DFT results

[PBEsol] Ta2WRu4Co (C2/m): volume = 14.2 Å3/atom
[PBEsol] Fe5Al (C2/m), ferromagnetic order: volume = 11.3 Å3/atom
[PBEsol] Zr2CrWTa4C8 (P-1): volume = 11.0 Å3/atom
[optB88-vdW] Ba3BiAs4 (Immm), +2.25% axial strain in the [001] direction: volume = 35.2 Å3/atom
[PET-OMat-S (machine-learned potential)] Pb3Ni2O5 (Cmmm): volume = 15.2 Å3/atom
[r2SCAN] Pt4Ag3 (I4/mmm): volume = 16.0 Å3/atom
[PBEsol] Y4SnAsS2 (P2/m): volume = 23.3 Å3/atom
[PBEsol] CrNi2Al (P42/mmc): volume = 11.7 Å3/atom
[LDA] LiBi2NbO6 (R3): volume = 12.6 Å3/atom
[rVV10] C6H16O4P2 (P-1): volume = 8.8 Å3/atom; vs expt.: volume = 9.21 Å³/atom (294 K, diffraction)
[SevenNet-0 (machine-learned potential)] Ta6V2Pd (Immm) (remark: doubtful: it relaxed to a cell whose proportions differ from the given one's by over 8%): volume = 17.1 Å3/atom
[PBEsol] MgBe4SSe4 (R3m), biaxial ε∥ = +3%, (10-10) plane: volume = 18.7 Å3/atom
[r²SCAN+rVV10] Ge2Ga2Te5 (P-3m1): volume = 26.9 Å3/atom
[r2SCAN] Cu2CdSiSe3Te (Cm): volume = 23.8 Å3/atom
[EAM (force field)] MgCo2Pd9 (I4/mmm): volume = 14.6 Å3/atom
[LDA] Al3P2As (P3m1), under 1 GPa: volume = 20.6 Å3/atom
[HSE06+D3] C3H2F6O4S2 (P21), under 1 GPa: volume = 11.7 Å3/atom; vs expt.: C3H2F6O4S2 (P21) at ambient pressure: volume = 13.13 Å³/atom (294 K, diffraction)
[PBEsol] YPd4Cu2Cd (R-3m): volume = 15.7 Å3/atom
[HSE06] AgZnCdTlS4 (C2): volume = 24.1 Å3/atom
[r2SCAN] YFe2Ge2 (I4/mmm), biaxial ε∥ = +2.25%, (001) plane (remark: doubtful: it relaxed to a cell whose proportions differ from the given one's by over 8%): volume = 17.2 Å3/atom
[HSE06+D3] C3H9ISn (P21/m): volume = 14.2 Å3/atom
[MACE-MPA-0 (machine-learned potential)] Ni6Ga2Al (C2/m): volume = 11.8 Å3/atom
[PET-MAD-S 1.6 (machine-learned potential)] Ca2AuGaSe4 (I-42m): volume = 29.5 Å3/atom
[PBEsol] Pb4S2SeTe (R-3m), R-3m order with 40% unlike pairs: volume = 28.1 Å3/atom
[AM05] Ti5Te8 (C2/m): volume = 24.7 Å3/atom
[SevenNet-l3i5 (machine-learned potential)] Li3SbS4 (I4/mmm): volume = 18.0 Å3/atom
[SevenNet-0 (machine-learned potential)] LiFeBr2I2 (C2), biaxial ε∥ = +0.75%, (001) plane: volume = 37.6 Å3/atom
[GAM] Hg5MgSe5Te (Pmm2): volume = 33.1 Å3/atom
[PBEsol] RbAlP (C2/m), -1.6% axial strain in the [010] direction: volume = 25.0 Å3/atom
[PBEsol] Hf2Co6C (Fm-3m): volume = 11.2 Å3/atom
[PET-OMat-S (machine-learned potential)] CoPtAl2 (P21), -0.75% uniaxial strain along [100]: volume = 13.5 Å3/atom
[r2SCAN] CsFe2Sb2 (I4/mmm) (remark: doubtful): volume = 25.5 Å3/atom; vs expt.: volume = 24.62 Å³/atom (diffraction)